Mg<sub>3</sub>HgB<sub>6</sub>O<sub>13</sub> (Cmm2) was studied in r²SCAN, where its atomic volume equals 9.4 Å³/atom.
Within r²SCAN, MgF<sub>2</sub> (Pbcn) is found to have an atomic volume of 10.7 Å³/atom. Experimentally, MgF2 (P42/mnm) has a volume of 10.87 Å³/atom (diffraction).
ScC (Pnma) was studied in r²SCAN, where its atomic volume equals 12.4 Å³/atom.
Tl<sub>3</sub>Hf<sub>4</sub>Zr<sub>2</sub>N<sub>4</sub> (P6<sub>3</sub>/mmc) was studied in r²SCAN, where its atomic volume equals 16.2 Å³/atom.
Within revTPSS, RuOs<sub>3</sub> (P6<sub>3</sub>/mmc) is found to have an atomic volume of 13.8 Å³/atom.
Ti<sub>5</sub>V<sub>4</sub>C<sub>6</sub> (P2<sub>1</sub>/m) was studied in r²SCAN, where its atomic volume equals 11.3 Å³/atom.
Cs<sub>2</sub>MgF<sub>4</sub> (I4/mmm) was studied in r²SCAN, where its atomic volume equals 18.4 Å³/atom.
Within r²SCAN, La<sub>2</sub>NiSi<sub>2</sub> (Cmcm) is found to have an atomic volume of 22.6 Å³/atom.
KMg<sub>4</sub>P<sub>3</sub> (R-3m) was studied in r²SCAN, where its atomic volume equals 23.2 Å³/atom.
Within r²SCAN, Sr<sub>2</sub>Cu<sub>3</sub>TaO<sub>6</sub> (P6<sub>3</sub>/mcm) is found to have an atomic volume of 16.0 Å³/atom.
Within r²SCAN, Ti2Zn5Al (I4/mmm) is found to have an atomic volume of 14.7 Å³/atom.
Within r²SCAN, Cs<sub>2</sub>TeBrClF<sub>4</sub> (P-1) is found to have an atomic volume of 28.6 Å³/atom.
Within HSE06, double perovskite LiLa<sub>2</sub>RuO<sub>6</sub> is found to have an atomic volume of 12.3 Å³/atom. Experiment gives it a volume of 12.20 Å³/atom (diffraction).
LiZnTaO<sub>4</sub> (Imma) was studied in r²SCAN, where its atomic volume equals 11.0 Å³/atom.
Sc15HfO24 (R-3) was studied in r²SCAN, where its atomic volume equals 12.0 Å³/atom.
Within HSEsol, CsZr2N3 (I4/mmm) is found to have an atomic volume of 16.0 Å³/atom.
CaHf2SnS6 (Pmc21) was studied in r2SCAN+rVV10, where its atomic volume equals 23.1 Å³/atom.
Within r²SCAN, Y<sub>2</sub>NbVO<sub>8</sub> (I-4) is found to have an atomic volume of 12.1 Å³/atom.
Within B3LYP, cubic perovskite BaSnO<sub>3</sub> is found to have an atomic volume of 14.5 Å³/atom. As measured, BaSnO3 (Pm-3m) has a volume of 13.87 Å³/atom (diffraction).
Within r²SCAN, NaSr<sub>4</sub>SiS<sub>4</sub> (Pban) is found to have an atomic volume of 26.9 Å³/atom.
LuNb<sub>3</sub>O<sub>6</sub> (P-62m) was studied in r²SCAN, where its atomic volume equals 12.6 Å³/atom.
LaPd<sub>7</sub> (P6<sub>3</sub>/mmc) was studied in r²SCAN, where its atomic volume equals 16.6 Å³/atom.
CsRbSn<sub>2</sub>I<sub>4</sub>Br<sub>2</sub> (P2<sub>1</sub>) was studied in r2SCAN+rVV10, where its atomic volume equals 42.1 Å³/atom.
K<sub>4</sub>CaSi<sub>2</sub>Se<sub>2</sub>S<sub>4</sub> (C2) was studied in HSE06, where its atomic volume equals 27.1 Å³/atom.
FeWN<sub>2</sub> (P6<sub>3</sub>mc) was studied in r²SCAN, where its atomic volume equals 10.5 Å³/atom.
Zn<sub>3</sub>CrN<sub>4</sub> (Pmn2<sub>1</sub>) was studied in HSE06, where its atomic volume equals 11.4 Å³/atom.
Within HSE06, Ni<sub>3</sub>V<sub>2</sub>O<sub>8</sub> (P4<sub>3</sub>32) is found to have an atomic volume of 10.7 Å³/atom. Measurements on Ni3V2O8 (Cmce) find a volume of 10.70 Å³/atom (diffraction).
Within r2SCAN+rVV10, Lu<sub>4</sub>Pd<sub>3</sub> (I4/mmm) is found to have an atomic volume of 21.2 Å³/atom.
Mo<sub>24</sub>Se<sub>31</sub> (R3) was studied in r²SCAN, where its atomic volume equals 22.7 Å³/atom.
Within HSE06, Yb2Hf3O8 (P-1) is found to have an atomic volume of 13.5 Å³/atom.
LiAlSi<sub>2</sub>As<sub>4</sub> (I-4) was studied in r²SCAN, where its atomic volume equals 21.6 Å³/atom.
Y3Si4 (Cmcm) was studied in r²SCAN, where its atomic volume equals 20.6 Å³/atom.